Experiment gives unstrained P (orthorhombic A17 black phosphorus, Cmce) a highest zone-centre phonon of 467 cm⁻¹ (Raman). Calculations on black P (Cmce, no. 64) (-2.25% [100] uniaxial strain) with r2SCAN+D3(BJ) (remark: without LO-TO splitting) yield an ω_max(Γ) of 496 cm^-1.
With SCAN, we obtain for tetragonal Pt5InGe (P4/mmm, no. 123) a calculated band-gap energy of 0.00 eV.
With optB88-vdW, we obtain for monoclinic CoNiCu10 (C2/m, no. 12) (remark: doubtful: it includes the strain energy of another functional's geometry) a ΔEf of 0.06 eV atom⁻¹.
With PET-MAD-S 1.6 (machine-learned potential), we obtain for trigonal In3GaP2As2 (P3m1, no. 156) a κl,avg (300 K) of 24.81 W/(m K), a 300 K lattice thermal conductivity (LTC) transverse to the c axis of 26.31 W/(m K), a c-axis κ_lat at 300 K of 21.82 W/(m K) and a lattice thermal conductivity (κxx + κyy + κzz)/3 at 300 K with one isotope per element of 24.96 W/(m K).